First-principles data

AgInSi₂As₄ in I4̄; r²SCAN+rVV10; average volume per atom: 23 A^3/atom
KMg₂Si₂ (potassium magnesium silicide) in I4/mmm; PBE; average volume per atom: 24 A^3/atom
Rb₂Pt₃O₄ (rubidium platinum oxide) in R3̄m; HSE06; calculated VBM–CBM gap: 2.8 eV
Ru₄Pt₄Sb (ruthenium platinum antimonide) in I4₁/amd; r2SCAN; formation energy per atom: -0.1 eV per atom
YRhPtSi₂ (yttrium rhodium platinum silicide) in P4/nmm; PBE; average volume per atom: 17 A^3/atom
Tl₂SiTeO₆ in R3; r²SCAN+rVV10; modulus of elasticity in shear: 31.7 GPa; E: 76.5 GPa
Ni7Te3 in I4/mmm; r²SCAN+rVV10 (remark: the magnetic order is undecided); total magnetic moment per atom: 0.2 μB per atom
TlLaO₂ (thallium lanthanum oxide) in R3̄m, start: r²SCAN; GW (G0W0@r²SCAN); calculated VBM–CBM gap: 2.7 eV
Sr2CuO2Cl2 in I4/mmm; r²SCAN+rVV10; crystallographic density D_x: 4.68 g cm⁻³; energy relative to competing phases: -28 meV atom⁻¹; E_coh: 4.79 eV per atom
beta-HgCrO₄; r2SCAN; crystallographic density D_x: 5.85 g cm⁻³; E_coh: 3.87 eV per atom [experiment: HgCrO4 (P21/c): density = 6.14 g/cm³]
intermetallic Ta₂Ni in P6₂22; PBE; average volume per atom: 16 A^3/atom [experiment: Ta2Ni (I4/mcm): volume = 15.69 Å³/atom (diffraction)]
Sc₃CNF₂ in R3m; HSE06; calculated E_g^dir: 1.57 eV
VNiSb₂ (vanadium nickel antimonide) in Pmma; r2SCAN; crystallographic density D_x: 7.73 g cm⁻³; energy relative to competing phases: 42 meV atom⁻¹; E_coh: 3.83 eV per atom; total DOS at the Fermi energy: 0.33 per eV per atom
K2ZnPo2 in Ibam; r²SCAN+rVV10; crystallographic density D_x: 5.02 g cm⁻³; energy relative to competing phases: -54 meV atom⁻¹; E_coh: 2.53 eV per atom
intermetallic FeCoSn in P6₃/mmc; PBE; crystallographic density D_x: 8.97 g cm⁻³; energy relative to competing phases: 184 meV atom⁻¹; E_coh: 4.24 eV per atom; total DOS at the Fermi energy: 1.12 per eV per atom
Na₂CrO₄ (sodium chromium oxide) in Cmcm; r²SCAN+U; total magnetic moment per atom: 0.0 μB per atom
LiSc2Al9 in P4/mmm; PBE; crystallographic density D_x: 2.77 g cm⁻³; energy relative to competing phases: 3 meV atom⁻¹; E_coh: 3.73 eV per atom; total DOS at the Fermi energy: 0.33 per eV per atom
BaNiF₄ (barium nickel fluoride) in R3m; r2SCAN (remark: the magnetic order is undecided); largest site-resolved magnetic moment: 1.68 μ_B; magnetisation μ_0M: 0.09 T; energy change from FM to the most stable non-FM ordering: -67 meV per magnetic atom [experiment: BaNiF4 (orthorhombic, Cmc21): ordered moment = 1.96 μB (for Ni, 4.2 K)]
elpasolite K₂NaScF₆ in Fm3̄m; PBE; crystallographic density D_x: 2.71 g cm⁻³; energy relative to competing phases: -13 meV atom⁻¹; E_coh: 4.70 eV per atom
Fe₂Cr₃O₈ (iron chromium oxide) in P4₃32; r²SCAN+U; average volume per atom: 11 A^3/atom
CrTcI₆ (chromium technetium iodide) in P4₂/m; r²SCAN+rVV10; current spin polarization P (maximized over direction): 0.0 %; max. AM spin splitting: 0.00 eV; mean altermagnetic band splitting: 0.000 eV; E(lowest non-altermagnetic order) − E(lowest altermagnetic order): -5.2 meV per magnetic atom
LuBr₃ (lutetium bromide) in R3̄; r²SCAN+D4; formation energy per atom: -2.1 eV per atom
Sr₂Co₂O₅ (strontium cobalt oxide) in I4̄2m; r²SCAN+U; calculated VBM–CBM gap: 2.1 eV
Fe2Ni3Pd3 in R-3m; r2SCAN; total magnetic moment per atom: 1.2 μB per atom
Sc3UN4 in I4/mmm; r2SCAN; E: 325 GPa
NaTl2CrCl6 in P-3m1; r²SCAN+rVV10; largest site-resolved magnetic moment: 2.69 μ_B; magnetisation μ_0M: 0.00 T; energy change from FM to the most stable non-FM ordering: -2 meV per magnetic atom
ordered Ba₀.₅Sr₀.₅Au₂O₂ in I4̄m2; r²SCAN+rVV10; total magnetic moment per atom: 0.0 μB per atom
Cs₂TiVBr₆ (cesium titanium vanadium bromide) in P3̄m1; r²SCAN+U; average volume per atom: 33 A^3/atom
Rb₂VCl₆ (rubidium vanadium chloride) in I4/mmm; r²SCAN+U; crystallographic density D_x: 2.92 g cm⁻³; energy relative to competing phases: -47 meV atom⁻¹
Ti5Mo2C3N4 in R3m; r2SCAN (remark: metallic, and in good metals electrons carry most of the heat); Debye velocity v_D: 6.43 km/s; fastest elastic wave speed in any crystal direction: 10.00 km/s; minimum sound velocity over all directions: 5.54 km/s; characteristic acoustic impedance of the polycrystalline material: 61.3 MRayl; κ_min (Cahill, 300 K): 1.67 W/m·K
CoNi₂B₃ (cobalt nickel boride) in Cmcm; r2SCAN; bulk modulus B: 286 GPa
L21 Co₂VSn; PBEsol; average volume per atom: 13 A^3/atom [experiment: volume = 13.46 Å³/atom (diffraction)]